La3Si2 in P4/mbm by DFT (PBEsol) => ΔHf -0.65 eV per atom
hexagonal Pb5(PO4)3Cl (lead chlorophosphate) in P6_3/m by DFT-LDA => calculated Eg 3.21 eV
cubic potassium niobate by revTPSS => stiffness matrix element C33 405 GPa, stiffness matrix element C44 94.1 GPa, stiffness matrix element C66 94.1 GPa; vs experiment: C44 = 90 GPa (cubic perovskite)
tetragonal triuranium silicide by HSEsol => volume 18.8 Å³ per atom; vs experiment: volume = 19.77 Å³/atom (diffraction)
cubic InTe (indium monotelluride) in Fm-3m by vdW-DF-cx => volume 29.6 Å³ per atom; vs experiment: volume = 29.22 Å³/atom (diffraction)
3R-copper indium oxide by B3LYP (remark: the highest of several in any direction) => LO phonon frequency at Γ 699 cm-1
orthorhombic HoCoO3 (holmium cobaltite) in Pnma by DFT (PBE) => lattice parameter a 5.498 Å, lattice constant b 7.377 Å, length of lattice vector c 5.127 Å; vs experiment: a = 5.416, b = 7.375, c = 5.144 Å (diffraction, on the paper's own axes)
cubic Be3Mn4Si3O12S in P-43n by PBE+U => ΔHf -2.69 eV per atom
NaVSi2O6 in C2/c by r²SCAN+U => stiffness matrix element C33 289 GPa, stiffness matrix element C44 69.4 GPa, stiffness matrix element C66 99.4 GPa
orthorhombic Re2P (rhenium phosphide) in Pnma by DFT (PBEsol) => ΔHf -0.37 eV per atom
rock-salt rubidium iodide by DFT (PBEsol) => TO(Γ) frequency 73.5 cm-1; vs experiment: zone-centre TO phonon = 74.32 cm⁻¹
rhombohedral K2Ca(CO3)2 in R-3m by HSE06+D3 => volume 13.4 Å³ per atom; vs experiment: volume = 13.83 Å³/atom (diffraction)
CeTe3 in Cmcm by revTPSS => longitudinal sound velocity 3.04 km s⁻¹, transverse sound velocity 1.80 km s⁻¹, Debye temperature TD 180 K
SrAuSi3 in I4mm by revPBE+D3 => volume 18.6 Å³ per atom
cubic perovskite CsCaCl3 in Pm-3m by SCAN => lattice parameter a 5.394 Å; vs experiment: a = 5.399 Å (cubic perovskite, 260 K, neutron powder diffraction)
MnBr2 in P-3m1 by HSEsol => lattice parameter a 3.835 Å, length of lattice vector c 6.568 Å; vs experiment: a = 3.869 Å (CdI2 type)